DFT results

| compound | space group | case | expt. | functional | remark | result |
|---|---|---|---|---|---|---|
| Zr2FeSi2 | C2/m, No. 12 | uniaxial [001] strain of -1.5% | - | AM05 | - | electronic DOS in a window of about ±0.2 eV centered on the Fermi energy 0.547 states/eV per atom |
| Mo3Al2 | P4/mbm, No. 127 | - | - | LAK | - | electronic DOS in a window of about ±0.2 eV centered on the Fermi energy 0.725 states/eV per atom |
| NbRuFeIn | F-43m, No. 216 | (001) plane strained biaxially by -1.5% | - | vdW-DF | - | electronic DOS in a window of about ±0.2 eV centered on the Fermi energy 0.280 states/eV per atom; average Fermi velocity 1.897 10⁵ m/s; energy difference ΔE with respect to the unstrained lattice 7.146 meV per atom; average in-plane normal stress (+ tensile, − compressive) -4.564 GPa |
| NiCuH6 | R-3, No. 148 | - | - | DFT (r2SCAN) | - | electronic DOS in a window of about ±0.2 eV centered on the Fermi energy 0.138 states/eV per atom |
| MgSn2P2 | R-3m, No. 166 | - | - | r²SCAN+D3(BJ) | - | electronic DOS in a window of about ±0.2 eV centered on the Fermi energy 0.252 states/eV per atom |
| CsCl-type FeAl | - | (111) plane strained biaxially by +1.6%, remaining dimensions unchanged | unstrained FeAl (Pm-3m): ordered moment = 0 μB (for Fe) | rev-vdW-DF2 | - | electronic DOS in a window of about ±0.2 eV centered on the Fermi energy 1.180 states/eV per atom; average Fermi velocity 2.974 10⁵ m/s; near-EF spin polarization -73.10 %; largest local magnetic moment (spin contribution) 0.689 Bohr magnetons; energy difference ΔE with respect to the unstrained lattice 8.164 meV per atom; average in-plane normal stress (+ tensile, − compressive) 6.737 GPa |
| Hf4InC2As | P-6m2, No. 187 | - | - | DFT (LDA) | - | electronic DOS in a window of about ±0.2 eV centered on the Fermi energy 0.411 states/eV per atom |
| Ti2Mo2C3N | R-3m | - | - | AM05 | - | electronic DOS in a window of about ±0.2 eV centered on the Fermi energy 0.328 states/eV per atom |
| ordered Hf1.5Zr1.5N | R32, No. 155 | at p = 3 GPa | - | N12 | - | electronic DOS in a window of about ±0.2 eV centered on the Fermi energy 0.748 states/eV per atom |
| Nb3Al2 | P4/mbm, No. 127 | - | - | r²SCAN-L | - | electronic DOS in a window of about ±0.2 eV centered on the Fermi energy 0.404 states/eV per atom |
| LuGa2Al2 | I4/mmm | +1% biaxial strain in the (001) plane | - | WC | - | electronic DOS in a window of about ±0.2 eV centered on the Fermi energy 0.421 states/eV per atom |
| Sc3CoIn | P6_3/mmc, No. 194 | - | - | DFT-PBEsol | - | electronic DOS in a window of about ±0.2 eV centered on the Fermi energy 0.951 states/eV per atom |
| ordered Au2Te0.5Se2.5 | I4/m, No. 87 | - | - | DFT-PBEsol | - | electronic DOS in a window of about ±0.2 eV centered on the Fermi energy 0.415 states/eV per atom |
| ScPo | P6_3/mmc, No. 194 | - | - | hybrid DFT (HSE06) | - | electronic DOS in a window of about ±0.2 eV centered on the Fermi energy 0.700 states/eV per atom |
| MoZrN2 | P-6m2 | - | - | r²SCAN+SOC | - | electronic DOS in a window of about ±0.2 eV centered on the Fermi energy 0.398 states/eV per atom |
| B2 TiRu | - | - | - | r²SCAN-L | - | electronic DOS in a window of about ±0.2 eV centered on the Fermi energy 0.259 states/eV per atom; average Fermi velocity 6.538 10⁵ m/s |
| Mn4FeIr3 | I4/mmm | - | - | r²SCAN-L | - | electronic DOS in a window of about ±0.2 eV centered on the Fermi energy 0.650 states/eV per atom; near-EF spin polarization 88.63 %; largest local magnetic moment (spin contribution) 3.187 Bohr magnetons |
| LaTa2Si2C | P4/mmm | - | - | DFT (r2SCAN) | - | electronic DOS in a window of about ±0.2 eV centered on the Fermi energy 0.523 states/eV per atom |
| Ge3C2 | I-4m2, No. 119 | - | - | MS-B86bl | - | electronic DOS in a window of about ±0.2 eV centered on the Fermi energy 0.262 states/eV per atom |
| PdNiSn2 | P4mm, No. 99 | (001) plane strained biaxially by +4.5% | - | DFT (r2SCAN) | - | electronic DOS in a window of about ±0.2 eV centered on the Fermi energy 0.443 states/eV per atom; average Fermi velocity 5.333 10⁵ m/s; energy difference ΔE with respect to the unstrained lattice 39.50 meV per atom; average in-plane normal stress (+ tensile, − compressive) 7.188 GPa |
| MnRh5Cu2 | I4/mmm, No. 139 | - | - | DFT-PBEsol | - | electronic DOS in a window of about ±0.2 eV centered on the Fermi energy 0.969 states/eV per atom; near-EF spin polarization 24.59 %; largest local magnetic moment (spin contribution) 2.377 Bohr magnetons |
| La2MnIr3As4 | P-4m2 | - | - | DFT (r2SCAN) | doubtful | electronic DOS in a window of about ±0.2 eV centered on the Fermi energy 0.427 states/eV per atom |
| FeB-type MnB | - | - | - | PBEsol+SOC | - | electronic DOS in a window of about ±0.2 eV centered on the Fermi energy 0.552 states/eV per atom; largest local magnetic moment (spin contribution) 1.920 Bohr magnetons; largest absolute orbital contribution to an atom's magnetic moment 0.016 Bohr magnetons |
| Sr2ZrTaO6 | I4/m, No. 87 | - | - | DFT-PBEsol | - | electronic DOS in a window of about ±0.2 eV centered on the Fermi energy 0.212 states/eV per atom |
| InSb | P63/mmc | at 1 GPa | - | WC | - | electronic DOS in a window of about ±0.2 eV centered on the Fermi energy 0.523 states/eV per atom; enthalpy relative to the rock-salt phase 32.98 meV per atom |
| Mn4Pt2CuAg | C222, No. 21 | (001) plane strained biaxially by +1% | - | DFT-PBEsol | - | electronic DOS in a window of about ±0.2 eV centered on the Fermi energy 0.423 states/eV per atom; near-EF spin polarization -1.24 %; largest local magnetic moment (spin contribution) 3.505 Bohr magnetons; energy difference ΔE with respect to the unstrained lattice 2.769 meV per atom; average in-plane normal stress (+ tensile, − compressive) 3.214 GPa |
| V5CrRu4 | P4/mmm | - | - | optPBE-vdW | - | electronic DOS in a window of about ±0.2 eV centered on the Fermi energy 1.290 states/eV per atom |
| Sc2ZrIn | P4/mmm, No. 123 | - | - | WC | - | electronic DOS in a window of about ±0.2 eV centered on the Fermi energy 0.967 states/eV per atom; average Fermi velocity 2.943 10⁵ m/s; Hill-averaged shear modulus GH 42.23 GPa; E_VRH 107.1 GPa; C11 130.8 GPa; C12 32.78 GPa |
| MoCo3Si2 | P4/mmm, No. 123 | keeping the MoRu3Si2 lattice | - | r²SCAN-L | - | electronic DOS in a window of about ±0.2 eV centered on the Fermi energy 0.539 states/eV per atom; near-EF spin polarization 31.49 %; largest local magnetic moment (spin contribution) 0.886 Bohr magnetons |
| Ba2RuZnO6 | I4/mmm | on the lattice of Sr2RuZnO6 | - | DFT-PBEsol | - | electronic DOS in a window of about ±0.2 eV centered on the Fermi energy 0.519 states/eV per atom; near-EF spin polarization 78.88 %; Hill-averaged shear modulus GH 81.53 GPa; E_VRH 214.2 GPa; largest local magnetic moment (spin contribution) 0.973 Bohr magnetons; Poisson's ratio (Voigt–Reuss–Hill average) 0.314 |
| CoNi2CuSn4 | P3m1 | - | - | MVS | - | electronic DOS in a window of about ±0.2 eV centered on the Fermi energy 0.569 states/eV per atom |
| Ba2Pd4AuBi3 | P-4m2, No. 115 | - | - | WC | - | electronic DOS in a window of about ±0.2 eV centered on the Fermi energy 0.497 states/eV per atom |